corundum-type Mg4Nb2O9; DFT-r2SCAN; direction-averaged CLTE at 300 K (full QHA with r2SCAN): 8.8 10⁻⁶/K; proportion of the positive part of the thermal expansion coefficient α at 300 K cancelled by phonons with Grüneisen parameter γ < 0, from the r2SCAN functional: 0.00 %
BaAg5 in P6/mmm, (20-21) surface; DFT-r2SCAN; surface formation energy: 0.71 J/m2
Ta18PtGe11 in C2; DFT-r2SCAN; ρ: 14.22 g/cm3; decomposition energy ΔEd (compound minus competing phases): 70 meV atom⁻¹; atomization energy per atom: 6.75 eV per atom; electronic density of states at the Fermi level N(EF): 0.45 per eV per atom
LaNiSi3 in I4mm; DFT-r2SCAN; bulk modulus B0: 115 GPa
ordered Sb2Se1.5S1.5 in Pmc21; r2SCAN+rVV10; ΔEf: -0.30 eV per atom
Cd16TcSi15N32 in P1; DFT-r2SCAN (remark: the magnetic order is undecided); total magnetic moment per atom: 0.02 Bohr magnetons per atom
PrPdSn in Pnma; DFT-r2SCAN; ΔEf: -0.95 eV per atom
Ni8Si in I4/mmm; DFT-r2SCAN; maximum magnetic moment on an individual atom: 0.58 Bohr magnetons; saturation magnetization: 0.49 T; magnitude of the spin polarization at the Fermi level: 46 %; E(lowest non-FM order) − E(FM): 25 meV per magnetic atom
HgGe2O5 in P-1; DFT-r2SCAN; ΔEf: -1.43 eV per atom
Ba2Pd9Sb3 in C2/c; DFT-PBEsol; total magnetic moment per atom: 0.00 Bohr magnetons per atom
Al2SiTe in C2/m; DFT-r2SCAN; calculated electronic band gap: 0.43 eV
CdPo (cadmium polonide) in F-43m; r2SCAN+rVV10; bulk modulus B0: 37 GPa
CoO2 in I4/m; DFT-r2SCAN; ρ: 4.86 g/cm3; decomposition energy ΔEd (compound minus competing phases): 32 meV atom⁻¹; atomization energy per atom: 4.56 eV per atom
Li2MgZnN2 in R3m; DFT-HSE06; total magnetic moment per atom: 0.00 Bohr magnetons per atom
BaCuBi in P63/mmc, compare: mixture; DFT-PBEsol; V_PBEsol: 29.64 A^3/atom; PBEsol formation energy: -0.556 eV per atom [experimental value: volume = 30.43 Å³/atom (diffraction)]
ordered CuGa0.25Al0.75S2O8(021) slab in C2/m; DFT-r2SCAN; surface formation energy: 0.57 J/m2